Calculations on Y substituting for Zr in ZrInSb2 (Amm2) (1 in 6) with HSE06 hybrid DFT yield an electronic density of states near the Fermi level (within about 0.4 eV) of 0.298 states/eV per atom.

With r2SCAN meta-GGA, we obtain for a neutral scandium vacancy defect in ScTi<sub>2</sub>Ru<sub>3</sub> (P4/mmm, No. 123) (54-atom cell) (remark: doubtful) an electronic density of states near the Fermi level (within about 0.4 eV) of 0.427 states/eV per atom.

Calculations on hafnium at a substitutional site in face-centered cubic palladium (1 in 27) with MS-PBEl yield an electronic density of states near the Fermi level (within about 0.4 eV) of 1.398 states/eV per atom.

Calculations on B substituting for N in Ba2RhBiN (P4/mmm) (1 in 6) with r2SCAN meta-GGA yield an energy of substitution of 2.29 eV.

With r2SCAN meta-GGA, we obtain for a tin substitutional on germanium in Ti<sub>4</sub>Co<sub>7</sub>Ge<sub>6</sub> (Im-3m, No. 229) (1 in 12) an energy of substitution of 1.22 eV.

Calculations on cesium hexabromouranate(IV) (Fm-3m, No. 225) with DFT (PBEsol) yield a length of lattice vector a of 11.01 Å, a mass density of 4.901 g/cm^3, an average nearest-neighbor distance of 3.003 Å and a mean bond length at the Cs site for 12-fold coordination of 3.891 Å. In the lab, Cs2UBr6 (Fm-3m) shows a = 11.07 Å (X-ray powder diffraction).

With DFT (PBEsol), we obtain for NpSi<sub>3</sub> (P4/mmm, No. 123) an electronic density of states near the Fermi level (within about 0.4 eV) of 1.141 states/eV per atom and a maximum site-projected spin moment of 2.162 Bohr magnetons.

Calculations on Ta<sub>4</sub>W (I4/m, No. 87) with r2SCAN meta-GGA yield a calculated energy gap of 0.00 eV.

Calculations on TlHF2 (I4/mcm) with PET-MAD-S 1.6 (machine-learned potential) (remark: without LO-TO splitting) yield an ω<sub>max</sub>(Γ) of 1451 cm⁻¹.

With r2SCAN meta-GGA, we obtain for Sn substituting for Sb in In2AlP2Sb (Cm) (1 in 5) (remark: doubtful) a calculated largest gap near E<sub>F</sub> of 0.759 eV.

With DFT (PBEsol), we obtain for a (0001) film of La (about 15 Å thick, with Ca for the outermost La) an average nearest-neighbor distance of 3.651 Å, a distance between the outermost atomic planes of 12.15 Å and a nearest-neighbour distance from a substitution site to the rest of the slab of 3.752 Å.

With DFT (PBEsol), we obtain for SrMn2SiGe (Cmcm) (remark: doubtful: it relaxed to a cell whose proportions differ from the given one's by over 8%) a magnetic moment per atom of 0.79 μB/atom.